Task: estimate the HSE06 result for the (010) surface plane of orthorhombic titania (TiO2) [Pnma, no. 62] (7.5 Å thick film).
Answer: electron affinity 3.86 eV
In the lab, TiO2 (phase not stated) shows an electron affinity of 4.2 eV (approximate, solar cell photoanode).

Task: estimate the PBE result for In2GaAl2Sb5 [Cm].
Answer: formation energy -0.14 eV per atom

Q: What does r2SCAN give for a bismuth dopant on a germanium site (site 1 of 3) in triclinic Ge3Si5 [P1, no. 1] (1 of 12 replaced) (remark: doubtful: it includes the strain energy of another functional's geometry)?
A: The substitution energy is 1.70 eV.

Task: estimate the PBEsol result for a slab model of the (001) surface of MgCuAl2 (thickness ≈ 7 Å, Tl substituted for the outermost Al) (remark: doubtful).
Answer: density of states within about 0.2 eV of the Fermi level 0.428 states/eV per atom

Q: What does PBE give for the (11-20) surface of Al2PSb [R3m] (14.4 Å film)?
A: The ionization energy is 4.61 eV.

Task: estimate the PBEsol result for a (110) film of PtGa (about 10 Å thick, with Ge for the outermost Ga).
Answer: mean distance to the nearest neighbour 2.522 Å, height between the outermost atoms 9.834 Å and distance from a replaced site to the nearest atom of the rest of the film 2.563 Å

Task: estimate the PBE+D3 result for an atomically thin sheet of monoclinic indium(II) selenide (1 layer thick).
Answer: electron affinity 3.73 eV
In experiments on InSe (layered, R3m), the electron affinity is 4.45 eV (few layers).

Task: estimate the optB88-vdW result for a sheet of BN [P-6m2] (1 layer).
Answer: calculated band gap 4.62 eV
In the lab, BN (P-6m2) shows an optical gap of 6.15 eV (nanostructure, 1 layer, 4 K, deep-UV reflectance contrast).

Task: estimate the PET-OMat-S (machine-learned potential) result for monoclinic GeSn5N8 [Pm, no. 6].
Answer: formation energy 0.23 eV per atom

Q: What does PBEsol give for MgMnMo2N4 [P-3m1]?
A: The bulk modulus is 282 GPa.

Task: estimate the r²SCAN+D3(BJ) result for trigonal SrAlGeH [P3m1, no. 156].
Answer: calculated widest gap near the Fermi level 1.019 eV and calculated gap between filled and empty levels 1.019 eV

Task: estimate the PBEsol result for face-centered cubic titanium (110) (5.7 Å thick film).
Answer: work function 3.42 eV
Experiment gives Ti (phase not stated) a work function of 4.16 eV (thermal work function, thermionic).